Simulation summary

Experiment gives unstrained SnFe3 (P63/mmc) a volume of 13.98 Å³/atom (diffraction). hexagonal SnFe3 (ε_[1-100] = +1%, uniaxial) was studied in PET-OMat-S (machine-learned potential), where its atomic volume equals 14.0 Å^3/atom. NbRh2Al in Fm-3m was studied in vdW-DF3-opt1, where its atomic volume equals 14.8 Å^3/atom. Al3Pd2Sc in P6/mmm was studied in PBEsol, where its atomic volume equals 16.4 Å^3/atom. In the lab, AgTi (P4/mmm) shows a volume of 17.17 Å³/atom (diffraction). Within r²SCAN+rVV10, AgTi in Pmma is found to have an atomic volume of 16.9 Å^3/atom. Nb2VMo in F-43m was studied in r2SCAN, where its atomic volume equals 16.1 Å^3/atom. BiLi2IO6 in Fm-3m was studied in HSE06, where its atomic volume equals 13.9 Å^3/atom. Experimentally, unstrained CaWO4 (I41/a) has a volume of 13.04 Å³/atom (298 K, diffraction). calcium tungstate in I41/a (ε_[001] = -1.5%, uniaxial) was studied in PBEsol, where its atomic volume equals 12.7 Å^3/atom. Within r²SCAN+SOC, In3ZnLaBa in P3m1 is found to have an atomic volume of 30.0 Å^3/atom. Ta2V3 in Fmmm (at 4 GPa) was studied in PBEsol, where its atomic volume equals 14.6 Å^3/atom. Within PET-OMat-S (machine-learned potential), Ru2BaC2 in I4/mmm is found to have an atomic volume of 16.9 Å^3/atom. Within LDA, TaTlCsSI5 in Imm2 is found to have an atomic volume of 35.4 Å^3/atom. Ti2W2S7Se in P3m1 was studied in r²SCAN+D3(BJ), where its atomic volume equals 18.8 Å^3/atom. CuPdSrGe2 in I-4m2 (external pressure of 8 GPa) was studied in SG4, where its atomic volume equals 17.4 Å^3/atom. Ga3InP3Sb in P3m1 was studied in PBE0, where its atomic volume equals 23.7 Å^3/atom. NbLu2LiO6 in R3 was studied in HSE03+SOC, where its atomic volume equals 12.9 Å^3/atom. Within PBEsol, ZrTiY in P3m1 is found to have an atomic volume of 22.6 Å^3/atom. SnSi5C6 in P3m1 was studied in PET-OMat-S+D3(BJ) (machine-learned potential), where its atomic volume equals 11.2 Å^3/atom. Within PET-OMat-S (machine-learned potential), PtTi2Si2 in Immm is found to have an atomic volume of 15.1 Å^3/atom. Nb2V3Fe in R-3m (+3% biaxial strain in the (0001) plane) was studied in PBEsol, where its atomic volume equals 14.5 Å^3/atom. Within PET-OMat-S (machine-learned potential), TlMgInCl6 in P312 is found to have an atomic volume of 30.4 Å^3/atom. AlGa2InSb4 in Amm2 was studied in LDA, where its atomic volume equals 29.7 Å^3/atom. ZnGaSbS in Cm was studied in PET-OMat-S (machine-learned potential), where its atomic volume equals 25.4 Å^3/atom. InMgI2Cl in P4/mmm was studied in PBEsol, where its atomic volume equals 31.7 Å^3/atom. GaZn3ScS6 in R3m was studied in PBEsol, where its atomic volume equals 19.8 Å^3/atom.